DFT results

Compound, Symmetry, System, Functional, Remark, Result, observed
RuCoSi4, No. 123, -, GGA-PBE, without LO-TO splitting, maximum zone-center phonon frequency (no LO-TO splitting) 370 cm⁻¹, -
NaLaHfSnO6, No. 82, uniaxially strained by -0.8% along [110], GGA-PBEsol, -, mean atomic volume 13 Å^3/atom, -
LiFeP, No. 129, -, PET-OMat-S (machine-learned potential), -, formation energy per atom -0.7 eV atom⁻¹, -
calcite calcium carbonate, No. 167, -, GGA-PBE, -, static k value 8, static permittivity 8.2 (293 K)
Sr2CdFeO4, No. 139, biaxially strained by -2.4% in the (100) plane, PET-OMat-S (machine-learned potential), -, mean atomic volume 14 Å^3/atom, -
ZnO (zinc oxide), No. 216, -, WC, -, shear modulus (VRH average) 34.56 GPa; Young's modulus (Voigt–Reuss–Hill average) 96.36 GPa; single-crystal elastic constant C44 60.96 GPa, "ZnO (P63mc): shear modulus 47 GPa; ZnO (wurtzite, P63mc): Young's modulus 124 GPa (Voigt average from measured single-crystal stiffnesses)"
SiO2 (silica), No. 46, -, PET-OMAD-S (machine-learned potential), -, mean atomic volume 18 Å^3/atom, SiO2 (P3121): volume 12.58 Å³/atom (diffraction)
rock-salt yttrium monosulfide, No. 225, -, GGA-PBEsol, -, N(E) within ~0.2 eV of E_F 0.436 states/eV per atom; mean Fermi speed 9.030 10⁵ m/s; orientationally averaged unscreened plasma frequency 6.731 eV; mean ρ_0 × λ over crystal directions 10.11 10⁻¹⁶ Ω m², -
trigonal selenium, -, +2% biaxial (0001) strain at constant perpendicular cell length, HSE06@PBE, -, calculated energy band gap 1.1 eV, "unstrained Se (hexagonal, P3121): band gap 1.77 eV"
GeSiN2O, No. 9, biaxially strained by -3% in the (001) plane, GGA-PBE, -, calculated energy band gap 3.9 eV, -
SnSrTi2O6, No. 99, -, GGA-PBEsol, -, hole eff. mass (directional harmonic avg.) 0.673 m0, -
NaLiSO, P3m1, -, GGA-PBE, -, CBM effective mass 0.56 m0, -
GaB7N8, No. 44, at a pressure of 1 GPa, B3LYP, -, "calculated direct gap E_g,dir 3.493 eV", -
SnGeTe2, No. 8, -, GW (G0W0@PBE), "doubtful: the step to a band edge, which was taken from another method's bands, may not hold here", "calculated direct gap E_g,dir 0.356 eV", -
Ta4Al3Ru, No. 229, -, optB86b-vdW, doubtful: the cell is unstable against strain in DFT, single-crystal elastic constant C11 118.0 GPa; single-crystal elastic constant C12 213.6 GPa; single-crystal elastic constant C44 42.51 GPa, -
Ba3SnTi2O9, No. 123, -, WC, -, "calculated direct gap E_g,dir 1.975 eV", -